First-principles data

Pd | DFT-LDA | C44: 82.74 GPa | Poisson's ratio (Voigt–Reuss–Hill average): 0.392 | longitudinal wave speed c_L in a polycrystal: 4.934 km/s | polycrystalline shear wave velocity: 2.082 km/s | θ_D from elastic constants: 290.1 K; vs experimental value: C44 = 71.37 GPa (single crystal, 293 K, ultrasonic), Poisson's ratio = 0.39 (polycrystal, 295 K), longitudinal speed of sound = 4.64 km/s (cubic, 0 K), transverse speed of sound = 1900 m/s (fcc), Debye temperature = 275 K
AuCuAs (space group #129) | PET-OMat-S (machine-learned potential) | C44: 6.04 GPa
PbSiGe2 (space group P3m1) | PET-OMAD-S (machine-learned potential) | C44: 17.08 GPa
Sc3Ge2Cl (space group P-3m1) | PET-OMAD-S (machine-learned potential) | C44: 27.08 GPa
AuCu3-type ScIn3 (space group Pm-3m) | vdW-DF-cx | C44: 26.12 GPa | Poisson's ratio (Voigt–Reuss–Hill average): 0.317 | longitudinal wave speed c_L in a polycrystal: 3.676 km/s | polycrystalline shear wave velocity: 1.905 km/s | θ_D from elastic constants: 224.9 K
Na3Cl2I (space group P-3m1) | PET-MAD-S 1.6 (machine-learned potential) | C44: 17.16 GPa
Eu2ZrTiO6 (space group #123) | MACE-MPA-0 (machine-learned potential) | C44: 79.04 GPa
TiCoAgAl (space group #99) | EAM (force field) (remark: doubtful: it relaxed to a cell whose proportions differ from the given one's by over 8%) | C44: 48.32 GPa | Poisson's ratio (Voigt–Reuss–Hill average): 0.345 | longitudinal wave speed c_L in a polycrystal: 4.973 km/s | polycrystalline shear wave velocity: 2.416 km/s | θ_D from elastic constants: 322.5 K
GaAlAsSb (space group #156) | GGA-PBEsol | C44: 26.03 GPa
TiWCo6 (space group P4/mmm) | EAM (force field) | C44: 104.0 GPa
Ir | GGA-PBEsol | C44: 280.9 GPa | Poisson's ratio (Voigt–Reuss–Hill average): 0.243 | longitudinal wave speed c_L in a polycrystal: 5.607 km/s | polycrystalline shear wave velocity: 3.267 km/s | θ_D from elastic constants: 446.7 K; vs experimental value: C44 = 256 GPa (single crystal, 300 K), Poisson's ratio = 0.26 (fcc, 298 K, annealed), longitudinal speed of sound = 5285 m/s (polycrystal, 293 K), transverse speed of sound = 3050 m/s (fcc), Debye temperature = 425 K (A1)
ScAl2F9 (space group #123) | PET-MAD-S 1.6+D3(BJ) (machine-learned potential) | C44: 32.95 GPa | Poisson's ratio (Voigt–Reuss–Hill average): 0.275 | longitudinal wave speed c_L in a polycrystal: 8.405 km/s | polycrystalline shear wave velocity: 4.684 km/s | θ_D from elastic constants: 654.8 K
ordered Mg0.5Zn0.5S (space group #123), constrained to the MgZnSe2 lattice | GGA-PBE | C44: 43.38 GPa | Poisson's ratio (Voigt–Reuss–Hill average): 0.237 | longitudinal wave speed c_L in a polycrystal: 4.687 km/s | polycrystalline shear wave velocity: 2.753 km/s | θ_D from elastic constants: 333.8 K
IrCuAl2 (space group #123) | PET-OMat-S (machine-learned potential) | C44: 99.77 GPa
ordered MgCl1.5Br0.5 (space group #156) | PET-MAD-S 1.6+D3(BJ) (machine-learned potential) | C44: 7.89 GPa
Al2B3As5 (space group R3m) | PET-OMat-S (machine-learned potential) | C44: 47.25 GPa | Poisson's ratio (Voigt–Reuss–Hill average): 0.241 | Vickers hardness (empirical model): 8.599 GPa | longitudinal wave speed c_L in a polycrystal: 6.195 km/s | polycrystalline shear wave velocity: 3.619 km/s | θ_D from elastic constants: 459.3 K
Sc2AlN3 (space group #164) | PET-OMat-S (machine-learned potential) | C44: 128.2 GPa | Poisson's ratio (Voigt–Reuss–Hill average): 0.232 | longitudinal wave speed c_L in a polycrystal: 9.648 km/s | polycrystalline shear wave velocity: 5.702 km/s | θ_D from elastic constants: 858.8 K
Zn7S4Se3 (space group #160) | PET-OMAD-S+D3(BJ) (machine-learned potential) | C44: 26.36 GPa | Poisson's ratio (Voigt–Reuss–Hill average): 0.318 | longitudinal wave speed c_L in a polycrystal: 4.874 km/s | polycrystalline shear wave velocity: 2.516 km/s | θ_D from elastic constants: 309.4 K
Sn3Si5C4Ge4 (space group #156) | PET-OMAD-S (machine-learned potential) | C44: 45.34 GPa | Poisson's ratio (Voigt–Reuss–Hill average): 0.290 | Vickers hardness (empirical model): 7.116 GPa | longitudinal wave speed c_L in a polycrystal: 5.665 km/s | polycrystalline shear wave velocity: 3.080 km/s | θ_D from elastic constants: 394.4 K
Ga3As2Sb (space group #156) | MACE-MPA-0 (machine-learned potential) | C44: 23.58 GPa | Poisson's ratio (Voigt–Reuss–Hill average): 0.282 | Vickers hardness (empirical model): 3.984 GPa | longitudinal wave speed c_L in a polycrystal: 4.096 km/s | polycrystalline shear wave velocity: 2.258 km/s | θ_D from elastic constants: 253.8 K
Sc2InGaO6 (space group #187) | MACE-MPA-0 (machine-learned potential) | C44: 79.80 GPa | Poisson's ratio (Voigt–Reuss–Hill average): 0.329 | longitudinal wave speed c_L in a polycrystal: 7.047 km/s | polycrystalline shear wave velocity: 3.561 km/s | θ_D from elastic constants: 513.4 K
ordered NbAs0.5P0.5 (space group #187) | MACE-MPA-0 (machine-learned potential) | C44: 144.5 GPa | Poisson's ratio (Voigt–Reuss–Hill average): 0.248 | longitudinal wave speed c_L in a polycrystal: 6.706 km/s | polycrystalline shear wave velocity: 3.884 km/s | θ_D from elastic constants: 505.4 K
bcc V | GGA-PBEsol | C44: 21.56 GPa; vs experimental value: C44 = 42.5 GPa (single crystal, 293 K, ultrasonic)
RbLiO (space group #194) | MACE-MPA-0 (machine-learned potential) | C44: 24.00 GPa | Poisson's ratio (Voigt–Reuss–Hill average): 0.240 | longitudinal wave speed c_L in a polycrystal: 4.784 km/s | polycrystalline shear wave velocity: 2.799 km/s | θ_D from elastic constants: 367.6 K
cubic CsPbCl3 (space group #221) | RPBE | C44: 5.72 GPa | Poisson's ratio (Voigt–Reuss–Hill average): 0.296 | longitudinal wave speed c_L in a polycrystal: 2.850 km/s | polycrystalline shear wave velocity: 1.533 km/s | θ_D from elastic constants: 148.9 K; vs experimental value: C44 = 5.04 GPa (by ultrasound), Poisson's ratio = 0.373 (cubic perovskite, single crystal, 323 K, isotropic Hill average from single-crystal elastic constants, ultrasonic pulse), longitudinal speed of sound = 2.594 km/s (cubic perovskite, 323 K, isotropic Hill average from single-crystal constants, pulse ultrasonic elastic constants), transverse speed of sound = 1.166 km/s (cubic perovskite, 323 K, isotropic Hill average from single-crystal constants, pulse ultrasonic elastic constants), Debye temperature = 119 K (cubic perovskite, single crystal, 323 K, from elastic constants, isotropic Hill average from single-crystal elastic constants, ultrasonic pulse)
Rb4PtPd (space group #166) | PET-OMat-S (machine-learned potential) | C44: 5.73 GPa | Poisson's ratio (Voigt–Reuss–Hill average): 0.337 | longitudinal wave speed c_L in a polycrystal: 2.072 km/s | polycrystalline shear wave velocity: 1.027 km/s | θ_D from elastic constants: 97.16 K
PbSiC2 (space group #186) | PET-MAD-S 1.6 (machine-learned potential) | C44: 74.74 GPa
simple cubic Bi (space group #221), at 0.5 GPa | RPBE | C44: 6.01 GPa
ordered Hg0.5Zn0.5Te (space group #160) | MACE-MPA-0+D3(BJ) (machine-learned potential) | C44: 13.23 GPa | Poisson's ratio (Voigt–Reuss–Hill average): 0.347 | longitudinal wave speed c_L in a polycrystal: 3.120 km/s | polycrystalline shear wave velocity: 1.509 km/s | θ_D from elastic constants: 159.3 K
InAl4N5 (space group R-3m) | SevenNet-l3i5 (machine-learned potential) | C44: 111.8 GPa | Poisson's ratio (Voigt–Reuss–Hill average): 0.286 | longitudinal wave speed c_L in a polycrystal: 9.103 km/s | polycrystalline shear wave velocity: 4.984 km/s | θ_D from elastic constants: 786.1 K
MgAl2ZrO6 (space group P4/mmm) | MACE-MPA-0 (machine-learned potential) | C44: 113.5 GPa | Poisson's ratio (Voigt–Reuss–Hill average): 0.236 | longitudinal wave speed c_L in a polycrystal: 8.863 km/s | polycrystalline shear wave velocity: 5.207 km/s | θ_D from elastic constants: 804.6 K
Mn (space group #225) | GGA-PBE | C44: 169.1 GPa